{"compound": "LaLuO3", "space_group": "R3c", "method": "HSE06", "theoretical VBM–CBM gap [eV]": 5.80, "expt.": "LaLuO3 (Pnma): optical gap = 5.6 eV (at an unstated temperature, on a single crystal)"}
{"compound": "Ba2O6PbU", "space_group": "P21/c", "method": "HSE06", "theoretical VBM–CBM gap [eV]": 3.00}
{"compound": "HgO3V", "space_group": "P-1", "method": "r2SCAN+rVV10", "theoretical VBM–CBM gap [eV]": 2.06}
{"compound": "β-F6Na2Th", "method": "HSE06", "theoretical VBM–CBM gap [eV]": 9.07}